| crystal | space group | case | theory | remark | result | experiment |
|---|---|---|---|---|---|---|
| SnSiS2Se2 | #5 | - | DFT-PBEsol | - | hole mass (harmonic mean over directions) 0.627 m_e; highest zone-centre vibration of the computed cell 539.2 cm⁻¹ | - |
| SrSbBi | #129 | - | DFT (r2SCAN) | - | volume 36.4 Å³/atom | - |
| HfPtGe2 | Pmn21 | - | BLYP | - | density of states within about 0.2 eV of the Fermi level 0.369 states/eV per atom | - |
| CaBr2 (calcium bromide) | - | nanosheet | hybrid DFT (HSE06) | - | ionization energy 8.47 eV | - |
| Cu2Mn2AsSb | P4mm | - | DFT-PBEsol | not the ground state | lattice constant a 3.797 Å; lattice constant c 6.320 Å | - |
| KLiNb2O6 | #5 | - | DFT-PBEsol | - | density 3.954 g/cm³; mean distance to the nearest neighbour 2.023 Å; lattice constant a 5.248 Å; lattice constant c 5.480 Å; β of the conventional cell 91.35 °; mean distance from Nb to its 6 nearest neighbours 1.989 Å | - |
| Ru2ZnGe | P4/mmm | (110) surface, 8.4 Å film | vdW-DF-cx | - | work function 4.85 eV | - |
| Zr2TiN3 | #71 | - | DFT (r2SCAN) | doubtful: it includes the strain energy of another functional's geometry | energy of mixing from ZrN and TiN in the Fm-3m structure 49.58 meV/atom | - |
| HfZrO4 | P21/m | - | SevenNet-0 (machine-learned potential) | - | volume 11.5 Å³/atom | - |
| MgO (magnesium oxide) | #225 | (0 0 1) slab, 8.5 Å film | DFT-PBE | - | surface energy 0.90 J/m2 | surface energy = 1.2 J/m² ((001) face, extrapolated to 0 K, cleavage or contact angle) |
| GeP | C2/m | sheet, 1 layer | HSE06@PBE | - | ionization energy 5.96 eV | - |
| Co2Ni2Si7Ge | #42 | As_{Si} (site 1 of 5), 1 in 14 | DFT-PBE | - | lattice constant a 7.710 Å; lattice constant b 7.733 Å; lattice constant c 10.90 Å; mean distance from the doped site to its 4 nearest neighbours 2.377 Å; change in volume per atom 1.557 % | - |
| HfZrTi2O8 | #3 | neutral Hf_{Ti} (site 1 of 2), 24-atom cell | hybrid DFT (HSE06) | - | theoretical widest gap near the Fermi level 4.770 eV; theoretical gap between filled and empty levels 4.770 eV | - |
| YB2C2 | #127 | Sc_{Y}, 1 in 8 | DFT-PBE | - | density of states within about 0.4 eV of the Fermi level 0.176 states/eV per atom | - |
| Mg4ZnS5(1 0 0) | #12 | 10.6 Å film | DFT (r2SCAN) | - | ionization energy 5.09 eV | - |
| barringerite (diiron phosphide) | - | - | DFT-PBE | - | energy of formation -0.47 eV/atom | formation enthalpy = -161 kJ/mol (298 K) |
| AlSb | F-43m | - | PBE+D3(BJ) | - | volume 29.3 Å³/atom | volume = 28.86 Å³/atom (diffraction) |
| CaAl2Si2 | P-3m1 | (11-20) surface, 4.1 Å film | DFT-PBEsol | - | ionization energy 4.41 eV | - |
| rhombohedral CsGeBr3 | R3m | (11-20) surface, 12.0 Å film | DFT-PBE | - | mean distance to the nearest neighbour 2.796 Å; distance between the film's outermost nuclei 11.26 Å; shortest distance between two atoms 2.520 Å | - |
| HfTiO4 | C2/m | (100) surface, 5.0 Å film | DFT-PBEsol | - | electron affinity 3.33 eV | - |
| CoPt2Ni | #47 | - | EAM (force field) | - | shear modulus (Hill average) 60.90 GPa; Young's modulus (Hill average) 167.5 GPa; Poisson's ratio (Hill average) 0.375; longitudinal speed of sound in a polycrystal 4.294 km/s; transverse speed of sound in a polycrystal 1.919 km/s; elastic Debye temperature 275.9 K | - |
| Al2NP | #26 | - | hybrid DFT (HSE06) | - | theoretical band gap 1.37 eV | - |
| Ti2TaRuAl8 | #38 | neutral Al_{Ti} (site 1 of 2), 36-atom cell | DFT-PBE | - | density of states within about 0.4 eV of the Fermi level 0.540 states/eV per atom | - |
| Mo5As4 | #87 | neutral V_{As}, 27-atom cell | DFT (r2SCAN) | - | density of states within about 0.4 eV of the Fermi level 0.531 states/eV per atom | - |